Simulation summary

PBE+D3(BJ) predicts that MoSTe [P-3m1] (+1.6% biaxial strain in the (0001) plane, other dimensions held) has an average distance from each atom to its closest neighbor of 2.528 Å, a shortest Mo–X distance (X in the first shell) of 2.434 Å and a largest Mo–ligand distance in the first coordination shell of 2.715 Å.

PBE gives rhombohedral MgGePBi [#160] (+1.6% uniaxial strain along [1-100]) (remark: doubtful) a density of states within about 0.2 eV of the Fermi energy of 0.384 states/eV per atom.

PBE predicts that orthorhombic VTiSi₂ [#65] has a cell parameter a of 3.473 Å, a b-axis length of 4.263 Å, a unit-cell parameter c of 7.461 Å, a D_calc of 4.659 g/cm³ and an average distance from each atom to its closest neighbor of 2.523 Å.

Experiment gives BaTeO4 (P21/c) a volume of 16.71 Å³/atom (295 K, diffraction). PBEsol gives cubic BaTeO₄ [#216] a volume of 20.9 A^3/atom.

Experimentally, BiF3 (Fm-3m) has a volume of 12.09 Å³/atom (295 K, diffraction). LDA predicts that hexagonal BiF₃ [#194] has a volume of 12.6 A^3/atom.

MACE-MPA-0 (machine-learned potential) gives trigonal HfHgNSb [#156] (remark: doubtful: it relaxed to a cell whose proportions differ from the given one's by over 8%) a formation energy per atom of 0.29 eV atom⁻¹.

Measurements on ZrO2 (phase not stated) find a formation enthalpy of -1100.6 kJ/mol (298 K). LDA gives cubic ZrO2 [Fm-3m] (remark: doubtful: it includes the strain energy of another functional's geometry) a formation energy per atom of -3.80 eV atom⁻¹.

PBE+D3(BJ) gives trigonal Sn₃SSe₅ [#156] (-3% uniaxial strain along [0001]) a cell parameter a of 3.824 Å, a unit-cell parameter c of 17.36 Å, a D_calc of 5.915 g/cm³, an average distance from each atom to its closest neighbor of 2.699 Å, a shortest Se–X distance (X in the first shell) of 2.715 Å and a largest Se–ligand distance in the first coordination shell of 2.722 Å.

HSE06@PBE gives In3GaO6 [R3] (+1.2% uniaxial strain along [0001]) a calculated electronic band gap of 2.65 eV.

PBE gives Ga5AlP3As3 [Pmm2] a hole conductivity effective mass (directional harmonic mean) of 0.175 m_0.

PBEsol predicts that trigonal MoWC [#156] (-4.5% uniaxial strain along [1-100], other dimensions held) has a density of states within about 0.2 eV of the Fermi energy of 0.466 states/eV per atom, a Fermi velocity averaged over the Fermi surface of 6.751 10⁵ m/s, a strain-induced change in total energy of 47.17 meV per atom and a σ (uniaxial, tension positive) of -27.14 GPa.

PBEsol gives Ba3TiSn2O9 [P-3m1] a formation energy per atom of -2.59 eV atom⁻¹.

rVV10 predicts that hexagonal PbGeSe₂ [#187] has a density of states within about 0.2 eV of the Fermi energy of 0.181 states/eV per atom.

r2SCAN predicts that orthorhombic Sn₄C₃Ge [#38] has a density of states within about 0.2 eV of the Fermi energy of 0.068 states/eV per atom.

HSEsol gives an ultrathin sheet of TiBr₃ a maximum spin magnetic moment on a single atom of 0.846 μB.

PBEsol gives wurtzite MgS [P63mc] a second-order elastic constant C33 of 77.51 GPa and a second-order elastic constant C44 of 17.67 GPa.